## La3CuSiS7 in P63, hexagonal
r2SCAN+rVV10 results
density: 4.54 g/cm³
energy above competing phases: -55 meV/atom
cohesive energy: 5.50 eV/atom

## Li2IrSi3 in P63/mmc, hexagonal
r2SCAN results
volume: 14.1 Å³/atom

## TmNi4Ge in Cmmm, orthorhombic
r2SCAN results
density: 9.81 g/cm³
energy above competing phases: -29 meV/atom
states at Fermi level: 0.63 per eV per atom

## Gd2Os in P21/m
r2SCAN+rVV10 results
formation energy: -0.12 eV/atom

## Nd3Ru2Ga3 in Cmcm, orthorhombic
r2SCAN results
density: 8.15 g/cm³
energy above competing phases: -1 meV/atom
states at Fermi level: 0.39 per eV per atom

## Ca5Ta4O15 in P-3c1
derived from HSE06, and from the study of self-trapping (r2SCAN, with the carrier's self-interaction removed), with any spin-orbit correction results
calculated band gap, with any spin-orbit shift, less the depth of the self-trapped electron's level: 4.02 eV

## UMoO5 in Pcca, orthorhombic
r2SCAN+U results
magnetic moment: 0.00 μB/atom

## Co2Ge in Pnma, orthorhombic
r2SCAN results
magnetic moment: 0.57 μB/atom

## thortveitite-type Sc2Ge2O7
r2SCAN results
calculated band gap: 5.07 eV

## Zr2AuBe2 in P4/mbm
r2SCAN results
bulk modulus: 138 GPa

## Sr16Co7InNb8O48 in Fm-3m, cubic
r2SCAN+U results
calculated band gap: 2.37 eV

## Y5Mo2O12 in C2, monoclinic
r2SCAN+U+rVV10 results
formation energy: -3.35 eV/atom

## TbCd3 in P63/mmc
r2SCAN results
volume: 23.2 Å³/atom
expt.: volume 23.12 Å³/atom (diffraction)

## TiCrC2(10-10) surface in P63/mmc, hexagonal
the study of adsorption in HSE06+D4 (starting from r2SCAN's structures) results
adsorption energy of O by HSE06+D4: -0.699 eV

## TiTaSi(133) surface in Fddd, orthorhombic
r2SCAN results
surface energy: 2.51 J/m2

## Mg3NF3 in Pmmm, orthorhombic
HSE06 results
magnetic moment: 0.00 μB/atom

## ZnInAlTe4 in I-4, tetragonal
the study of doping limits (r2SCAN, against HSE06's band edges) results
n-type doping limit below the conduction-band bottom: 0.36 eV
p-type doping limit above the valence-band top: 0.61 eV
higher doping limit: 0.61 eV

## 1T-TiSe2
r2SCAN+rVV10 results
shear modulus: 25 GPa
Young's modulus: 62 GPa

## Li3BiTe3 in R-3, rhombohedral
r2SCAN+rVV10 results
volume: 28.6 Å³/atom

## Zr3N2 in C2/m, monoclinic
r2SCAN results
density: 6.85 g/cm³
cohesive energy: 6.93 eV/atom
states at Fermi level: 0.433 per eV per atom

## Li2Mg in C2/m
r2SCAN+rVV10 results
magnetic moment: 0.00 μB/atom

## monoclinic Ni4B3
r2SCAN results
formation energy: -0.28 eV/atom
expt.: Ni4B3 (orthorhombic, Pnma): formation enthalpy -179.1 kJ/mol (298 K)

## β-Ag3VO4
HSE06 results
calculated least direct gap: 2.45 eV
density: 5.85 g/cm³
energy above competing phases: 10 meV/atom

## In2TeO6 in P321
r2SCAN+rVV10 results
density: 6.82 g/cm³
energy above competing phases: -91 meV/atom
cohesive energy: 4.42 eV/atom

## Sc16MnCu32Ga15 in Im-3m, cubic
r2SCAN results
formation energy: -0.38 eV/atom

## Ga27As26N(101) surface in P1, triclinic
r2SCAN results
surface energy: 0.86 J/m2

## Ta6Fe7(10-11) surface in R-3m, rhombohedral
r2SCAN results
surface energy: 2.95 J/m2

## LiBS2 in I-42d, tetragonal
r2SCAN results
calculated least direct gap: 2.83 eV

## La2Ge3 in P-1, triclinic
r2SCAN results
volume: 25.3 Å³/atom

## TbTi2Ga4(101) surface in I4/mmm, tetragonal
r2SCAN results
surface energy: 1.39 J/m2

## ScMnSi in Pnma, orthorhombic
r2SCAN results
magnetic moment: 0.00 μB/atom

## KV3O7 in Pmmn
r2SCAN results
remark: the magnetic order is undecided
largest atomic moment: 0.62 μB
magnetisation: 0.15 T
lead of parallel spins over the best other order: -1 meV per magnetic atom